Calculated properties

| Formula | Symmetry | Method | Average volume per atom [Å^3/atom] | measured |
|---|---|---|---|---|
| Au2 Nb3 | I4/mmm, No. 139 | DFT-PBEsol | 17.3 | volume 17.34 Å³/atom (diffraction) |
| Sc5As4S | I4/m | PET-OMat-S (machine-learned potential) | 20.1 | - |
| Bi2 O7 Si2 | C2/m, No. 12 | DFT (LDA) | 13.5 | - |
| Sc5ZrAu4 | P4/mmm | DFT-r2SCAN | 20.3 | - |
| Ca3PbAg4Bi4 | Cm | MACE-MPA-0 (machine-learned potential) | 27.5 | - |
| Pu4 S3 Se1 | Pm-3m, No. 221 | DFT-PBEsol | 21.7 | - |
| Ag2 F8 Ga1 Ni1 | Cmmm, No. 65 | SevenNet-0 (machine-learned potential) | 14.1 | - |
| Cu1 In3 La3 Pt2 | P-62m, No. 189 | HSE12s | 24.0 | - |
| Al4 Cd1 P4 S1 | Cm, No. 8 | DFT-PBEsol | 21.1 | - |
| B4 Ti1 V3 | Cm, No. 8 | MACE-MPA-0 (machine-learned potential) | 9.5 | - |
| SrAu2Ga2Sn | P-3m1 | DFT-PBEsol | 22.0 | - |
| Al6 Co2 Cu3 Ni1 | Pm, No. 6 | SG4 | 12.1 | - |
| As1 Au2 P1 Sr2 | P-6m2, No. 187 | MACE-MPA-0 (machine-learned potential) | 24.4 | - |
| La3CSb | Pm-3m | DFT-PBEsol | 26.8 | - |
| Ge2 Mo1 Nb2 | P4/mbm, No. 127 | AM05 | 15.8 | - |
| Bi1 Ga1 O6 Te1 | P312, No. 149 | DFT-PBEsol | 12.9 | - |